RbTaOCl4 in C2 by r²SCAN+rVV10 => calculated minimum vertical gap between the valence and conduction bands 3.47 eV, calculated Eg (with SOC) 3.28 eV
Ba3Mn2IrO9 in R-3m by r2SCAN => calculated minimum vertical gap between the valence and conduction bands 0.23 eV
PdAs2O6 in P-31m by r2SCAN => calculated minimum vertical gap between the valence and conduction bands 1.99 eV
CaSi2B2O8 in Pnma by r2SCAN => calculated minimum vertical gap between the valence and conduction bands 6.48 eV
CdICl in P21/m by r²SCAN+rVV10 => calculated minimum vertical gap between the valence and conduction bands 2.97 eV, calculated Eg (with SOC) 2.75 eV
YWN3 in C2/c by r2SCAN => calculated minimum vertical gap between the valence and conduction bands 2.86 eV, calculated Eg (with SOC) 2.70 eV
kappa-aluminum(III) oxide by r2SCAN => calculated minimum vertical gap between the valence and conduction bands 5.99 eV; vs measured: Al2O3 (α (corundum), R-3c): band gap = 9.0 eV (approximate value)
orthorhombic magnesium germanium nitride in Pna2_1 by r2SCAN => calculated minimum vertical gap between the valence and conduction bands 3.35 eV; vs measured: MgGeN2 (Pna21): band gap = 4.28 eV (film, optical transmittance)
BaZnAsF in P4/nmm by r2SCAN => calculated minimum vertical gap between the valence and conduction bands 0.59 eV
Ba5Ru2O10 in P63/mmc by r2SCAN => calculated minimum vertical gap between the valence and conduction bands 1.28 eV
Ag2MnCl6 in R-3 by r²SCAN+U+rVV10 => calculated minimum vertical gap between the valence and conduction bands 0.65 eV
Mg3Te2Se in Cc by r²SCAN+rVV10 => calculated minimum vertical gap between the valence and conduction bands 2.94 eV, calculated Eg (with SOC) 2.75 eV
trirhenium nonachloride in R-3m by r²SCAN+rVV10 => calculated minimum vertical gap between the valence and conduction bands 1.04 eV, calculated Eg (with SOC) 0.98 eV
indium monoarsenide by r²SCAN+rVV10 => calculated minimum vertical gap between the valence and conduction bands 0.13 eV; vs measured: band gap = 0.36 eV (sphalerite, at Γ)
La6MoO12 in R-3 by r2SCAN => calculated minimum vertical gap between the valence and conduction bands 2.79 eV
C5H3CoN8NaO2 in C2/c by r²SCAN+rVV10 => calculated minimum vertical gap between the valence and conduction bands 1.49 eV